Simulation summary

Formula & Space group & Case & measured & Theory & Remark & Result \\
\hline
HfZrSiGe & Pmma & - & - & MACE-MPA-0 (machine-learned potential) & doubtful & bulk modulus 130 GPa \\
Sr2PbNbO6 & Fm-3m & - & - & r2SCAN & - & density 6.302 g/cm³; mean distance to the nearest neighbour 2.202 Å; lattice constant a 8.444 Å; mean distance from the Nb site to its 6 nearest neighbours 1.970 Å \\
WMoN$_2$ & Pmm2 & - & - & SevenNet-0 (machine-learned potential) & - & shear modulus (Hill average) 90.12 GPa; Young's modulus (Hill average) 248.1 GPa; Poisson's ratio (Hill average) 0.376; longitudinal speed of sound in a polycrystal 6.087 km/s; transverse speed of sound in a polycrystal 2.710 km/s; elastic Debye temperature 416.9 K \\
WMoS$_2$Se$_2$ & Pm & -1.5% biaxial strain in the (001) plane & WMoS2Se2 (alloy, P63/mmc): optical gap = 1.74 eV (nanostructure, UV-Vis absorbance) & GFN1-xTB (tight binding) & - & calculated band gap 1.26 eV \\
VRuNb$_2$O$_8$ & Immm & +2% biaxial strain in the (001) plane, other dimensions held & - & PBEsol & doubtful & mean distance to the nearest neighbour 1.994 Å; shortest distance from Ru to its first shell of neighbours 2.016 Å; longest distance from Ru to its first shell of neighbours 2.068 Å \\
B2 LaHg & - & -1.5% biaxial strain in the (001) plane & - & CHGNet 0.3.0 (machine-learned potential) & - & energy relative to the unstrained cell 0.068 meV/atom; mean in-plane stress, positive in tension -0.100 GPa \\
SnSi5N8 & Pm & - & - & GFN1-xTB (tight binding) & without LO-TO splitting & top optical phonon 931 cm⁻¹ \\
Sn2Ge3Si3 & Pm & -2.4% biaxial strain in the (001) plane & - & PET-OMAD-S (machine-learned potential) & - & volume 23.6 Å³ per atom \\